Simulation summary

| compound | space group | system | measured | method | result |
|---|---|---|---|---|---|
| 3C-silicon carbide | F-43m, no. 216 | - | thermal conductivity 4.9 W/(cm K) (β) | PET-OMAD-S (machine-learned potential) | mean lattice thermal conductivity at 300 K 480.3 W/(m K); mean lattice thermal conductivity at 300 K with a single isotope of each element 559.3 W/(m K) |
| zinc blende aluminum phosphide | F-43m, no. 216 | - | thermal conductivity 92 W/(m K) (cubic) | PBEsol | mean lattice thermal conductivity at 300 K 84.28 W/(m K); mean lattice thermal conductivity at 300 K with a single isotope of each element 84.28 W/(m K) |
| antifluorite Li2Se | Fm-3m | - | - | PBEsol | mean lattice thermal conductivity at 300 K 10.96 W/(m K); mean lattice thermal conductivity at 300 K with a single isotope of each element 11.97 W/(m K) |
| CaMg$_{2}$Sb$_{2}$ | P-3m1, no. 164 | (0001) in-plane biaxial strain of -0.5% | unstrained CaMg2Sb2 (P-3m1): thermal conductivity 4.55 W/(m K) (polycrystal, 295 K, laser flash) | PET-OMAD-S+D3(BJ) (machine-learned potential) | mean lattice thermal conductivity at 300 K 6.377 W/(m K); lattice thermal conductivity across the c axis at 300 K 6.196 W/(m K); lattice thermal conductivity along the c axis at 300 K 6.737 W/(m K); mean lattice thermal conductivity at 300 K with a single isotope of each element 6.452 W/(m K) |
| GaAl2N3 | I4/mmm | +3% uniaxial strain along [100] | - | PET-OMat-S (machine-learned potential) | mean lattice thermal conductivity at 300 K 14.68 W/(m K); lattice thermal conductivity across the c axis at 300 K 15.69 W/(m K); lattice thermal conductivity along the c axis at 300 K 12.65 W/(m K); mean lattice thermal conductivity at 300 K with a single isotope of each element 14.74 W/(m K) |
| Al$_{2}$InSb$_{3}$ | I-4m2, no. 119 | - | - | PET-OMAD-S (machine-learned potential) | mean lattice thermal conductivity at 300 K 12.75 W/(m K); lattice thermal conductivity across the c axis at 300 K 14.29 W/(m K); mean lattice thermal conductivity at 300 K with a single isotope of each element 12.85 W/(m K) |
| MgCdTe2 | P-4m2 | - | - | PET-MAD-S 1.6 (machine-learned potential) | mean lattice thermal conductivity at 300 K 6.230 W/(m K); lattice thermal conductivity across the c axis at 300 K 6.474 W/(m K); lattice thermal conductivity along the c axis at 300 K 5.742 W/(m K); mean lattice thermal conductivity at 300 K with a single isotope of each element 6.390 W/(m K) |
| Al$_{2}$AsInP$_{2}$ | I-4m2, no. 119 | (001) in-plane biaxial strain of +1.5% | - | PET-OMAD-S (machine-learned potential) | mean lattice thermal conductivity at 300 K 23.86 W/(m K); lattice thermal conductivity across the c axis at 300 K 27.96 W/(m K); mean lattice thermal conductivity at 300 K with a single isotope of each element 23.91 W/(m K) |
| antifluorite beryllium carbide | - | (001) in-plane biaxial strain of +3% | unstrained Be2C (CaF2 type, Fm-3m): thermal conductivity 21 W/(m K); unstrained Be2C (cubic, Fm-3m): thermal conductivity 21 W/(m K) (293 K) | PET-OMat-S (machine-learned potential) | mean lattice thermal conductivity at 300 K 72.89 W/(m K); lattice thermal conductivity across the c axis at 300 K 75.18 W/(m K); lattice thermal conductivity along the c axis at 300 K 68.31 W/(m K); mean lattice thermal conductivity at 300 K with a single isotope of each element 73.54 W/(m K) |
| AsB$_{2}$Sb | R3m, no. 160 | at p = 2 GPa | - | PET-OMat-S (machine-learned potential) | mean lattice thermal conductivity at 300 K 268.3 W/(m K); lattice thermal conductivity across the c axis at 300 K 310.0 W/(m K); lattice thermal conductivity along the c axis at 300 K 185.0 W/(m K); mean lattice thermal conductivity at 300 K with a single isotope of each element 330.5 W/(m K) |
| Ga3P2As | I-4m2 | - | - | PET-MAD-S 1.6 (machine-learned potential) | mean lattice thermal conductivity at 300 K 37.22 W/(m K); lattice thermal conductivity across the c axis at 300 K 41.13 W/(m K); mean lattice thermal conductivity at 300 K with a single isotope of each element 38.37 W/(m K) |
| cadmium fluoride | P4$_{2}$/mnm, no. 136 | - | CdF2 (Fm-3m): thermal conductivity 4.3 W/(m K) (300 K), thermal conductivity 4.4 W/(m K) (300 K, steady-state longitudinal heat flow) | PET-OMat-S (machine-learned potential) | mean lattice thermal conductivity at 300 K 4.527 W/(m K); lattice thermal conductivity across the c axis at 300 K 3.974 W/(m K); lattice thermal conductivity along the c axis at 300 K 5.632 W/(m K); mean lattice thermal conductivity at 300 K with a single isotope of each element 4.549 W/(m K) |